compound, functional, remark, result, observed
α2-Ti3Al, r²SCAN, -, formation energy per atom -0.30 eV/atom, formation enthalpy -100 kJ/mol
tellurium(10-10)/indium germanate (110), r²SCAN+rVV10, -, separation work 0.337 J/m²; closest atomic contact across the interface 2.70 Å; interface dipole -0.580 eV, -
nickel disilicide (111)/MgAl2C2(0001), r²SCAN+rVV10, this method failed a lab check: work of separation, separation work 1.48 J/m², -
lanthanum oxide (0001) with a beryllium(0001) overlayer, r²SCAN+rVV10, this method failed a lab check: a work of adhesion's change between two substrates, ideal work of separation (W_sep) 1.28 J/m²; work of adhesion (capped at twice the metal surface energy) 1.28 J/m²; wetting angle θ 111 deg, -
P-3m1 MgI2(0001) on Fm-3m MgO(100), r²SCAN+rVV10 with HSE06 band edges, -, VBM of MgI2 relative to MgO -0.296 eV; CBM of MgI2 relative to MgO -2.85 eV, -
1L-antimonene on a copper(110) electrode, r²SCAN+rVV10, -, energy per unit area to separate the interface into unrelaxed slabs 1.21 J/m²; vertical distance between the monolayer and the surface 2.39 Å; work function Φ of the contact 4.49 eV; vacuum level shift on adding the 2D layer -0.382 eV, -
Imma SiB3(110) on P-4m2 AlGaAs2(100) [zincblende (110)], r²SCAN+rVV10, -, separation work 1.81 J/m²; closest atomic contact across the interface 2.11 Å; interface dipole -0.804 eV, -
TiAlN2(001) [rock salt (100)]/monoclinic molybdenum dioxide (010), r²SCAN+rVV10, -, separation work 2.59 J/m²; closest atomic contact across the interface 1.84 Å; ΔΦ (TiAlN2 relative to MoO2) -4.53 eV, -
KLaO2(10-11)/calcium chloride (100), r²SCAN+rVV10, -, separation work 0.836 J/m²; closest atomic contact across the interface 2.18 Å; interface dipole -3.79 eV, -
P6/mmm TaB2(0001) on P21/c MoO2(10-1), r²SCAN+rVV10, -, separation work 3.54 J/m²; closest atomic contact across the interface 1.92 Å; ΔΦ (TaB2 relative to MoO2) 0.104 eV, -
barium stannate (110)/BaCu4S3(011), r²SCAN+rVV10, -, separation work 0.913 J/m²; closest atomic contact across the interface 1.92 Å; interface dipole 0.187 eV, -
trichromium silicide/Ga2AsP(110), r²SCAN, -, areal energy density of the interface 1.99 J/m², -
P4mm BaTiO3(100) on Pa-3 RuTe2(100), r²SCAN+rVV10 with HSE06 band edges, -, VBM of BaTiO3 relative to RuTe2 -1.35 eV; CBM of BaTiO3 relative to RuTe2 1.23 eV, -
HfPdSn(110)/platinum dioxide (010), r²SCAN+rVV10, -, separation work 4.04 J/m²; closest atomic contact across the interface 2.02 Å; interface dipole -2.73 eV, -
1L-MoSi2N4 on a ruthenium(11-20) electrode, r²SCAN+rVV10 with HSE06 band edges, "this method failed a lab check: a barrier's change between two contacts, against spectra", n-type barrier height 0.0758 eV; p-type barrier height 2.30 eV, -
lithium fluoride (001) with an aluminum(111) overlayer, r²SCAN+rVV10 with HSE06 band edges, -, n-type barrier height 5.05 eV, -
Si-terminated lanthanum oxyorthosilicate (010) with a potassium(110) overlayer, r²SCAN+rVV10 with HSE06 band edges, -, n-type barrier height 0.888 eV, -
Lu3Si5/boron arsenide (001), r²SCAN, -, areal energy density of the interface 0.284 J/m², -
"lutetium pyrosilicate (010)/silicon(111) heterostructure, fit 2", r²SCAN+rVV10 with HSE06 band edges, -, VBM of Lu2Si2O7 relative to Si -3.15 eV; CBM of Lu2Si2O7 relative to Si 2.46 eV, -
"PdCoO2(0001)/InGaAs2(100) [zincblende (110)], fit 4", r²SCAN+rVV10, -, closest atomic contact across the interface 2.29 Å; interface dipole -0.0313 eV, -
CuAl(11-2)/copper aluminum diselenide (101) interface, r²SCAN+rVV10 with HSE06 band edges, this method failed a lab check: a barrier's change between two metals on one substrate, n-type barrier height 0.935 eV; p-type barrier height 1.37 eV, -
2D heterostructure hafnium diselenide/Mo0.75W0.25S2, r²SCAN+rVV10 with HSE06 band edges, -, CBM of HfSe2 relative to Mo0.75W0.25S2 -0.666 eV, -
CuAu3(110)/polonium dioxide (110), r²SCAN+rVV10, -, closest atomic contact across the interface 1.95 Å; interface dipole 0.979 eV, -
"titanium nitride (100)/silver indium telluride (110) interface, fit 3", r²SCAN+rVV10 with HSE06 band edges, this method failed a lab check: a barrier's change between two metals on one substrate, n-type barrier height 0.526 eV; p-type barrier height 0.270 eV, -